Simulation summary

At the MS1 level, Sn at the Si position (site 1 of 4) in triclinic SiO2 (P1, #1) (1 in 16) shows a calculated largest spacing between adjacent energy levels near the Fermi level of 4.813 eV and a calculated gap between the highest occupied and lowest unoccupied levels of 4.813 eV. When undoped SiO2 (hexagonal, P3121) is measured, the band gap is 8.9 eV (direct).
According to r2SCAN meta-GGA, Sr substituting for Ba in tetragonal BaTiO3 (P4mm) (1 in 8) has a calculated largest spacing between adjacent energy levels near the Fermi level of 2.237 eV and a calculated gap between the highest occupied and lowest unoccupied levels of 2.237 eV. Experiment gives BaTiO3 (P4mm) a band gap of 3.3 eV (n-type).
At the M06-SX level, a neutral La vacancy (next to 3 F) in hexagonal La2Se2HF (P-6m2, #187) (24-atom cell) (remark: doubtful: the cells may be in different spin or electronic states, so their differences needn't come from the stated change) shows a calculated largest spacing between adjacent energy levels near the Fermi level of 2.731 eV.
At the HSE06 hybrid DFT level, a neutral native Al interstitial in monoclinic ordered Sc0.5Ga0.25Al0.25N (Pm, #6) (32-atom cell) shows a calculated largest spacing between adjacent energy levels near the Fermi level of 2.110 eV and a calculated gap between the highest occupied and lowest unoccupied levels of 0.000 eV.
At the B1WC level, Zn at the Si position (site 2 of 2) in 4H-SiC (P6_3mc, #186) (1 in 16) (remark: doubtful: the moment doesn't fit the electron count, so bands are partly filled on this k-mesh) shows a calculated largest spacing between adjacent energy levels near the Fermi level of 1.499 eV, a calculated gap between the highest occupied and lowest unoccupied levels of 0.000 eV, a net μ_spin per cell of 1 μB and a maximum spin magnetic moment on a single atom of 0.135 μB. Measurements on undoped SiC (4H, P63mc) find a band gap of 3.26 eV (300 K).
At the r²SCAN+rVV10 level, Pb at the S position (site 2 of 3) in monoclinic hafnium sulfide HfS3 (P2_1/m, #11) (1 in 24) (remark: doubtful) shows a calculated largest spacing between adjacent energy levels near the Fermi level of 0.250 eV. Experiment gives undoped HfS3 (ZrSe3 type, P21/m) an optical gap of 2.8 eV (optical absorption).
According to HSE06 hybrid DFT, monoclinic calcium chromium tantalum oxide Ca2CrTaO6 (C2/m, #12) (remark: not the ground state) has a calculated largest spacing between adjacent energy levels near the Fermi level of 3.844 eV, a calculated gap between the highest occupied and lowest unoccupied levels of 3.844 eV and a maximum spin magnetic moment on a single atom of 2.817 μB.
According to r2SCAN meta-GGA, a neutral O interstitial in InGa2AlO6 (R-3) (40-atom cell) (remark: doubtful: the cells may differ in a second way, such as a distortion that only some of them made, so their differences needn't come from the stated change) has a calculated largest spacing between adjacent energy levels near the Fermi level of 2.964 eV and a calculated gap between the highest occupied and lowest unoccupied levels of 2.964 eV.
According to vdW-DF-cx, ZrGe5N8 (I-4) has a calculated largest spacing between adjacent energy levels near the Fermi level of 1.444 eV and a calculated gap between the highest occupied and lowest unoccupied levels of 1.444 eV.
At the HSE06 hybrid DFT level, monoclinic In2Ga4P5Sb (Cm, #8) shows a calculated largest spacing between adjacent energy levels near the Fermi level of 1.204 eV and a calculated gap between the highest occupied and lowest unoccupied levels of 1.204 eV.
According to HSE06 hybrid DFT, Mg substituting for Ga (site 1 of 4) in Ga2AlAsSb2 (Pm) (1 in 8) has a calculated largest spacing between adjacent energy levels near the Fermi level of 0.364 eV and a calculated gap between the highest occupied and lowest unoccupied levels of 0.000 eV.
At the r2SCAN meta-GGA level, neutral O in an interstitial position in hexagonal copper fluoride CuF3 (P6_322, #182) (24-atom cell) (remark: doubtful) shows a calculated largest spacing between adjacent energy levels near the Fermi level of 0.775 eV and a calculated gap between the highest occupied and lowest unoccupied levels of 0.775 eV.
According to HSE06 hybrid DFT, Na substituting for W in scheelite-type BaWO4 (I41/a) (1 in 8) (remark: doubtful) has a calculated largest spacing between adjacent energy levels near the Fermi level of 2.466 eV.
At the HSE06 hybrid DFT level, Ni at the Ag position in monoclinic Ag2CO3 (1 in 12) shows a calculated largest spacing between adjacent energy levels near the Fermi level of 1.440 eV, a calculated gap between the highest occupied and lowest unoccupied levels of 1.440 eV, a net μ_spin per cell of 1 μB and a maximum spin magnetic moment on a single atom of 0.935 μB. Measurements on Ag2CO3 (P21/m) find an optical gap of 2.36 eV (from a Tauc plot for an indirect gap, at an unstated temperature, by diffuse reflectance, on a powder).
At the HSE06 hybrid DFT level, neutral antisite Cs on the Rb sublattice in cubic cesium rubidium mercury telluride CsRbHgTe (F-43m, #216) (32-atom cell) shows a calculated largest spacing between adjacent energy levels near the Fermi level of 2.523 eV and a calculated gap between the highest occupied and lowest unoccupied levels of 2.523 eV.
At the HSE06 hybrid DFT level, As substituting for S (site 1 of 5) in Pb4Sn2S5Se (Pm) (1 in 20) shows a calculated largest spacing between adjacent energy levels near the Fermi level of 0.347 eV and a calculated gap between the highest occupied and lowest unoccupied levels of 0.000 eV.
According to B3PW91, trigonal calcium lead telluride CaPb2Te3 (P-3m1, #164) has a calculated largest spacing between adjacent energy levels near the Fermi level of 1.924 eV and a calculated gap between the highest occupied and lowest unoccupied levels of 1.924 eV.
At the DD-RSH-CAM level, Hf at the Zr position in tetragonal zirconium fluoride ZrF4 (I4_1/amd, #141) (1 in 8) shows a calculated largest spacing between adjacent energy levels near the Fermi level of 11.80 eV and a calculated gap between the highest occupied and lowest unoccupied levels of 11.80 eV.
According to GAM, a neutral native O interstitial in monoclinic ordered CuIn0.75Al0.25O2 (C2/m, #12) (32-atom cell) has a calculated largest spacing between adjacent energy levels near the Fermi level of 0.371 eV and a calculated gap between the highest occupied and lowest unoccupied levels of 0.371 eV.
At the DFT (PBEsol) level, In at the Zn position in cubic ordered Zn0.25Cd0.75Se (P-43m, #215) (1 in 4) shows a calculated largest spacing between adjacent energy levels near the Fermi level of 0.456 eV and a calculated gap between the highest occupied and lowest unoccupied levels of 0.000 eV.
At the evGW0@r²SCAN level, Ca3MnNiO6 (R-3c) (remark: not the ground state) shows a calculated largest spacing between adjacent energy levels near the Fermi level of 4.694 eV and a calculated gap between the highest occupied and lowest unoccupied levels of 4.694 eV.
According to HSE06 hybrid DFT, a neutral Ca vacancy in cubic Ca6Sn2NF (Fm-3m, #225) (30-atom cell) has a calculated largest spacing between adjacent energy levels near the Fermi level of 0.275 eV and a calculated gap between the highest occupied and lowest unoccupied levels of 0.000 eV.
At the HSE03 level, C40 CrSi2 (P6222) shows a calculated largest spacing between adjacent energy levels near the Fermi level of 1.166 eV and a calculated gap between the highest occupied and lowest unoccupied levels of 1.166 eV. Experimentally, it has a band gap of 0.35 eV.
At the rVV10 level, Sb at the Se position (site 1 of 5) in monoclinic ordered GeS0.125Se0.875 (Cm, #8) (1 in 14) shows a calculated largest spacing between adjacent energy levels near the Fermi level of 0.597 eV and a calculated gap between the highest occupied and lowest unoccupied levels of 0.000 eV.
According to MS1, rhombohedral Ba2SrB2O6 (R-3m, #166) has a calculated largest spacing between adjacent energy levels near the Fermi level of 4.208 eV and a calculated gap between the highest occupied and lowest unoccupied levels of 4.208 eV.
According to GW (G₀W₀@r²SCAN), Sr at the Ba position in cubic barium oxide Ba4O3 (P-43m, #215) (1 in 16) has a calculated largest spacing between adjacent energy levels near the Fermi level of 0.867 eV and a calculated gap between the highest occupied and lowest unoccupied levels of 0.247 eV.
At the DFT (PBEsol) level, monoclinic scandium vanadium oxide ScVO4 (P2/c, #13) shows a calculated largest spacing between adjacent energy levels near the Fermi level of 1.855 eV and a calculated gap between the highest occupied and lowest unoccupied levels of 1.855 eV. In experiments on ScVO4 (I41/amd), the optical gap is 3.49 eV (77 K, lowest band of the luminescence excitation spectrum).
According to HSE06 hybrid DFT, Se at the O position (site 2 of 3) in orthorhombic ordered Hg0.25Zn0.75O (Pmn2_1, #31) (1 in 16) (remark: doubtful) has a calculated largest spacing between adjacent energy levels near the Fermi level of 1.087 eV.
According to DD-RSH-CAM, P at the Se position (site 2 of 2) in triclinic ZnIn2S2Se2 (P1, #1) (1 in 10) has a calculated largest spacing between adjacent energy levels near the Fermi level of 1.877 eV, a calculated gap between the highest occupied and lowest unoccupied levels of 1.877 eV, a net μ_spin per cell of 1 μB and a maximum spin magnetic moment on a single atom of 0.482 μB.
According to vdW-DF2, neutral antisite As on the S sublattice (next to 1 S) in a sheet of AsS2 (30-atom cell) has a calculated largest spacing between adjacent energy levels near the Fermi level of 1.331 eV and a calculated gap between the highest occupied and lowest unoccupied levels of 0.000 eV.
According to DFT-LDA, a neutral Se vacancy in a sheet of In2S2Se (35-atom cell) has a calculated largest spacing between adjacent energy levels near the Fermi level of 0.773 eV and a calculated gap between the highest occupied and lowest unoccupied levels of 0.000 eV.
According to vdW-DF-cx, a neutral Fe interstitial in BaFeS2O8 (P-3) (36-atom cell) (remark: doubtful) has a calculated largest spacing between adjacent energy levels near the Fermi level of 0.657 eV.